Calculated properties

compound, space group, system, functional, remark, result, experiment
magnesium zinc chloride (MgZnCl₄), -, 2D sheet, r²SCAN+D3(BJ), -, electron affinity χ 2.8 eV, -
hafnium oxide (Hf₈O₁₃), "R3̄, #148", -0.8% biaxial strain in the (10-10) plane, PBE, -, volume 14 A^3/atom, -
indium gallium oxide (InGa₃O₆), "Cm, #8", -, PBE, -, volume 12 A^3/atom, -
BiS₃Sb, -, 2D sheet, GLLB-SC, -, calculated minimum direct energy gap 1.982 eV, -
potassium tantalum niobium oxide (K₂TaNbO₆), "Pm, #6", -3% biaxial strain in the (001) plane, PBEsol, doubtful, effective mass of electrons 0.40 mₑ, -
Ir2Pd, I4/mmm, -4.5% uniaxial strain along [001], PBE, without LO-TO splitting, highest Γ-point phonon frequency 205 cm-1, -
SSeSn₄Te₂, "P2/m, #10", -, MACE-MPA-0 (machine-learned potential), -, formation energy per atom -0.4 eV/atom, -
wurtzite InAs, P63mc, -, PBE, -, volume 29 A^3/atom, InAs (F-43m): volume = 27.79 Å³/atom (diffraction)
magnesium chromium oxide (MgCr₄O₈), "F4̄3m, #216", -, LDA, -, net magnetization 0.8 μB/atom, -
C₆Nb₃Si₂Zr, "P3m1, #156", -, PBEsol, -, DOS near E_F (about ±0.4 eV) 0.294 states/eV per atom, -
hafnium tungsten titanium oxide (HfW₂TiO₈), "Cmmm, #65", -0.5% uniaxial strain along [001], r²SCAN+rVV10, -, DOS near E_F (about ±0.4 eV) 0.377 states/eV per atom, -
VSe2, -, sheet, revPBE, -, net magnetization 0.4 μB/atom, -
C₃Ge₃Pb₄Sn₂, "P3m1, #156", -, SCAN, doubtful: it includes the strain energy of another functional's geometry, formation energy per atom 0.8 eV/atom, -
zirconium hafnium nitride (ZrHf₅N₆), "C2/m, #12", -, SevenNet-0 (machine-learned potential), -, bulk modulus 275 GPa, -
barium tin titanium oxide (Ba₂SnTiO₆), "P4mm, #99", -, r2SCAN, -, calculated energy gap 3.0 eV, -
zirconium chromium nitride (ZrCr₂N₃), "I4/mmm, #139", -, PBEsol, not the ground state, volume 10 A^3/atom, -